With DFT (LDA), we obtain for Mn2GaAl (Pmmm) (spins alternating (100) planes) a calculated Eg of 0.00 eV. With PBE0@PBE, we obtain for AsPF₁₀ (P-1) a calculated Eg of 7.28 eV. Calculations on La₃ReO₈ (Cmcm) with PW91 yield a calculated Eg of 1.87 eV. Calculations on HgAl2Te4 (I-4) (at 2 GPa) with TPSS yield a calculated Eg of 1.04 eV. With AM05, we obtain for TaVO₅ (P2/m) a calculated Eg of 0.55 eV. With PBE0@PBE, we obtain for strontium orthoplumbate (Pbam) a calculated Eg of 3.32 eV. Measurements on it find an optical gap of 1.75 eV (roughly, at room temperature, by diffuse reflectance, on a powder). Calculations on In₂AlAs₃ (I-4m2) (-2% uniaxial strain along [110]) with DFT-PBEsol yield a calculated Eg of 0.21 eV. With RPBE, we obtain for ordered Zr₀.₂₅Hf₀.₇₅O₂ (P-4m2) (at 12 GPa) a calculated Eg of 4.24 eV.